WC gives zinc-blende Si₀.₅Ge₀.₅ a volume of 21 Å³ per atom. MACE-MPA-0 (machine-learned potential) gives Mo₃Fe₃Sn₂ (Amm2) (+1.2% uniaxial strain along [001]) a volume of 16 Å³ per atom. Stillinger-Weber (force field) gives zinc-blende ZnS a volume of 20 Å³ per atom. Experimentally, ZnS (F-43m) has a volume of 19.84 Å³/atom (diffraction). MACE-MPA-0 (machine-learned potential) predicts that cubic perovskite AlBiO₃ (Pm3̄m) has a volume of 11 Å³ per atom. PBEsol gives AlGa4BN6 (P3m1) a volume of 10 Å³ per atom. MACE-MPA-0 (machine-learned potential) gives SnSSe (Cc) a volume of 31 Å³ per atom. SevenNet-0 (machine-learned potential) gives Mg3HgTe4 (P-43m) (at 2 GPa) a volume of 33 Å³ per atom. r2SCAN predicts that RuIr3Ni2Si3 (P3m1) (-2% uniaxial strain along [0001]) has a volume of 14 Å³ per atom. PBE gives LiCuCl2 (R-3m) (at 12 GPa) a volume of 14 Å³ per atom. AM05 predicts that alpha-NiS has a volume of 13 Å³ per atom. Experimentally, it has a volume of 13.60 Å³/atom (diffraction). rVV10 gives CoCl₂ (P3̄m1) a volume of 21 Å³ per atom. When CoCl2 (R-3m) is measured, the volume is 21.09 Å³/atom (diffraction). vdW-DF-C09 predicts that ordered Sn₀.₃Ge₀.₄Si₀.₃ (Cm) (+2% biaxial strain in the (11-20) plane) has a volume of 27 Å³ per atom. PBEsol predicts that Fe₃Si (Pm3̄n) has a volume of 11 Å³ per atom. Experiment gives Fe3Si (Fm-3m) a volume of 11.24 Å³/atom (diffraction). revPBE predicts that TiNbRh₄ (F4̄3m) has a volume of 16 Å³ per atom. CHGNet 0.3.0 (machine-learned potential) gives LiMg₇ (P6̄m2) a volume of 23 Å³ per atom. GFN1-xTB (tight binding) gives ordered Ga₀.₅Al₀.₅P (R3m) (R3m order with 50% unlike pairs) a volume of 22 Å³ per atom. PBEsol predicts that rock-salt SrTe has a volume of 36 Å³ per atom. PBEsol gives Ca₂Cu (Pnma) (+1.2% uniaxial strain along [100]) a volume of 29 Å³ per atom. PET-OMAD-S (machine-learned potential) gives TiTa (Pm3̄m) a volume of 17 Å³ per atom. MACE-MPA-0 (machine-learned potential) predicts that NbW₃Si₈ (C2/m) has a volume of 14 Å³ per atom. PET-OMat-S+D3(BJ) (machine-learned potential) gives t-HfO₂ (at 12 GPa) a volume of 10 Å³ per atom. Measurements on HfO2 (P21/c) at ambient pressure find a volume of 11.53 Å³/atom (diffraction). r2SCAN predicts that W₄Mo₃N₇ (P6̄m2) (P-6m2 order with 14% unlike pairs) has a volume of 10 Å³ per atom. PBEsol predicts that GaPb₃ (Fm3̄m) has a volume of 27 Å³ per atom. PBE predicts that TiIr₃O₈ (Cmmm) (-1% uniaxial strain along [001]) has a volume of 11 Å³ per atom. PBE predicts that Tl₆AsSbO₆ (Cm) (at 1 GPa) has a volume of 22 Å³ per atom. PBEsol predicts that CoMnV₂O₇ (C2) (-3% uniaxial strain along [010]) has a volume of 12 Å³ per atom. PET-OMAD-S (machine-learned potential) predicts that LaNbO₄ (I4₁/a) has a volume of 14 Å³ per atom. Experimentally, LaNbO4 (C2/c) has a volume of 13.85 Å³/atom (diffraction). r2SCAN predicts that K₃TaV₂O₉ (P4/mmm) has a volume of 12 Å³ per atom. PBE+U predicts that TlFeInO₃ (Pnma) has a volume of 18 Å³ per atom. PET-OMAD-S (machine-learned potential) predicts that bcc Pt has a volume of 15 Å³ per atom. In experiments on Pt (Fm-3m), the volume is 15.09 Å³/atom (diffraction). r2SCAN predicts that cubic SrTiO₃ (Pm3̄m) (at 8 GPa) has a volume of 12 Å³ per atom. Experiment gives SrTiO3 (Pm-3m) at ambient pressure a volume of 11.91 Å³/atom (diffraction). LDA gives Cs2Ag2TiSe4 (P42/mcm) a volume of 28 Å³ per atom.